| compound | space group | case | experiment | method | V/N [Å3/atom] |
|---|---|---|---|---|---|
| cesium potassium tantalum oxide CsKTa2O6 | No. 225 | - | - | DFT-LDA | 13 |
| scandium aluminum nitride Sc3AlN4 | No. 12 | +1.5% biaxial strain in the (001) plane | - | r²SCAN | 11 |
| magnesium cadmium zinc selenide MgCdZnSe3 | No. 44 | - | - | r²SCAN+SOC | 26 |
| InLiSeTe | No. 160 | - | - | vdW-DF-C09 | 30 |
| Ba4SiGeS4Se4 | No. 6 | +1.5% uniaxial strain along [010] | - | GGA-PBEsol | 28 |
| intermetallic NbNiAl | No. 216 | - | - | TPSS | 16 |
| intermetallic MgIrZn2 | No. 119 | - | - | PET-OMat-S (machine-learned potential) | 15 |
| Rb4H3I | Pm-3m | - | - | PET-OMAD-S (machine-learned potential) | 37 |
| B1 zinc oxide | - | -0.75% uniaxial strain along [001] | unstrained ZnO (P63mc): volume 11.90 Å³/atom (298 K, diffraction) | GGA-PBEsol | 10 |
| Be4Cd3S6Se | No. 160 | - | - | GGA-PBEsol | 19 |
| rhombohedral graphite (carbon) | No. 166 | +1% uniaxial strain along [11-20] | unstrained C (R-3m): volume 8.74 Å³/atom (diffraction) | r²SCAN+rVV10 | 9 |
| vanadium sulfide V2S | No. 129 | - | - | DFT-LDA | 13 |
| In2Ga5Sb4As3 | Cm | - | - | GGA-PBEsol | 28 |
| NbOCl2Br | No. 12 | at 2 GPa | - | r²SCAN+D3(BJ) | 22 |
| Ga2MgS3Se | No. 1 | - | - | DFT-LDA | 22 |
| intermetallic MgTaAu2 | No. 123 | - | - | GGA-PBEsol | 17 |
| intermetallic BaIr | No. 166 | - | - | LAK | 39 |
| Sb2Te2SeS | P-1 | - | - | GGA-PBEsol | 29 |
| intermetallic Sn3Pb5 | No. 215 | - | - | DFT-LDA | 36 |
| Si5C3SnGe | No. 8 | - | - | GGA-PBEsol | 14 |
| CsKAu2Se2 | Amm2 | - | - | r²SCAN | 34 |
| intermetallic NbPt2 | No. 71 | -0.8% biaxial strain in the (001) plane | unstrained NbPt2 (Immm): volume 15.60 Å³/atom (diffraction) | r²SCAN+SOC | 16 |
| MgScIrPt | P4mm | - | - | DFT-LDA | 15 |
| potassium lithium arsenide KLi2As | No. 59 | - | - | r²SCAN | 23 |